Simulation summary

Experimentally, BP (F-43m) has a shear modulus of 136 GPa and a Young's modulus of 324 GPa. When wurtzite boron phosphide is calculated with DFT-PBEsol, the direction-averaged hole mass mh (harmonic mean) is 0.361 m_0, the isotropic shear modulus μ (Hill approximation) is 164.0 GPa, the modulus of elasticity (Hill average) is 372.2 GPa, the c11 is 413.1 GPa and the c12 is 63.04 GPa. When NbVCN [P3m1] is calculated with DFT-PBE, the a-axis lattice constant is 2.948 angstrom, the lattice constant c is 5.270 angstrom, the mass density is 7.113 g/cm3, the average nearest-neighbor distance ⟨dNN⟩ is 2.121 angstrom, the shortest Nb nearest-neighbour distance is 2.186 angstrom and the largest Nb–ligand distance in the first coordination shell is 2.212 angstrom. When ordered Cd0.25Hg0.75Se0.5Te0.5 [Pm] ((001) plane strained biaxially by -3.6%, remaining dimensions unchanged) is calculated with MACE-MPA-0 (machine-learned potential), the E_strain is 25.25 meV per atom and the ⟨σ∥⟩ (tension positive) is -3.538 GPa. When a free-standing 2D crystal of PtSnS4 (isotropic in-plane strain of +0.5%) is calculated with DFT-HSE06, the computed energy band gap is 2.2 eV. We ran PBE+D3(BJ) on SbTaCl8 [P2/m] and found that its avg. 1NN shell distance (Cl site) is 2.400 angstrom. We ran SevenNet-l3i5 (machine-learned potential) on δ-molybdenum mononitride [P63mc] ((0001) plane strained biaxially by +2.25%, remaining dimensions unchanged) and found that its E_strain is 20.15 meV per atom and its ⟨σ∥⟩ (tension positive) is 13.46 GPa. We ran DFT-r2SCAN on CdMg2Ge3O6 [Cm] and found that its electron band mass is 0.52 m_0. We ran B3LYP on ScInN2 [P3m1] and found that its computed energy band gap is 3.0 eV. When Zn2MgO3 [I-4m2] (biaxial ε∥ = +2.4%, (001) plane) is calculated with revPBE, the E_strain is 4.372 meV per atom and the ⟨σ∥⟩ (tension positive) is 2.212 GPa. Experiment gives unstrained CaF2 (Fm-3m) a smallest direct gap of 12.1 eV (far-UV reflectance). We ran GW (G0W0 from LDA) on calcium fluoride (CaF2) [Fm-3m] ((001) plane strained biaxially by -3%, remaining dimensions unchanged) and found that its computed Eg (direct) is 11.62 eV. We ran DFT-PBEsol on LaYTa2O8 [C2] (-2.4% biaxial strain in the (100) plane) and found that its largest Ta–ligand distance in the first coordination shell is 1.956 angstrom and its strain perpendicular to the (100) plane is 1.911 %. When PtSnSe4 [P3m1] (fixed SnPtS4 cell) is calculated with PBE+rVV10L, the DOS within ~0.2 eV of EF is 0.140 states/eV per atom.